monoclinic InPaO4 [C2/c] by r²SCAN => volume per atom 12.9 Å³/atom
rhombohedral V2Cr2C3 [R-3m] by r²SCAN => volume per atom 9.5 Å³/atom
monoclinic TiTa2O6 [C2/m] by r²SCAN+U => volume per atom 11.5 Å³/atom
tetragonal LiMn4C3 [P4/mmm] by r²SCAN => volume per atom 11.0 Å³/atom
orthorhombic iron platinum [Imma] by r²SCAN => volume per atom 13.9 Å³/atom; vs measured: FePt (P4/mmm): volume = 13.80 Å³/atom (diffraction)
tetragonal LiCa4AuSi2 [I4/mcm] by r²SCAN => volume per atom 23.7 Å³/atom
Cs4(CN)I3 [R3m] by r²SCAN => volume per atom 42.2 Å³/atom
monoclinic SrZnGa2S5 [Cm] by r²SCAN => volume per atom 23.1 Å³/atom
Ag3ScZrTe5 [C2/m] by r²SCAN+rVV10 => volume per atom 26.4 Å³/atom
triclinic SrCu2Sn2Bi4 [P1] by r²SCAN => volume per atom 30.0 Å³/atom
CaHfO [P3m1], no spin by r²SCAN => volume per atom 16.8 Å³/atom
SrYO2 [P21/m] by r²SCAN => volume per atom 18.8 Å³/atom
triclinic ordered Sc1.5In1.5NO3F8 [P-1] by r²SCAN => volume per atom 14.7 Å³/atom
cubic sodium ferrite [P213] by HSE => volume per atom 14.7 Å³/atom; vs measured: NaFeO2 (Pna21): volume = 13.60 Å³/atom (diffraction)
monoclinic TiWO5 [P21/c] by r²SCAN+rVV10 => volume per atom 11.1 Å³/atom
orthorhombic NaCaCuCl4 [Pnma] by r²SCAN => volume per atom 24.7 Å³/atom
rhombohedral La4Cu3FeO12 [R-3] by r²SCAN+U => volume per atom 11.7 Å³/atom
tetragonal AuSiNS [I4/mmm] by r²SCAN+rVV10 => volume per atom 14.1 Å³/atom
monoclinic BiPtAlSe4 [C2/m] by r²SCAN+rVV10 => volume per atom 26.8 Å³/atom
orthorhombic MoGaAs [Fdd2] by r²SCAN => volume per atom 15.6 Å³/atom
orthorhombic InVO3 [Pnma] by r²SCAN+U => volume per atom 10.9 Å³/atom
monoclinic PbNd2Si2Se8 [Cc] by r²SCAN+rVV10 => volume per atom 26.8 Å³/atom
barium hexaferrite (BaFe12O19) by r²SCAN+U => volume per atom 11.0 Å³/atom; vs measured: volume = 10.75 Å³/atom (diffraction)
ZrB8 [P-1] by r²SCAN => volume per atom 8.3 Å³/atom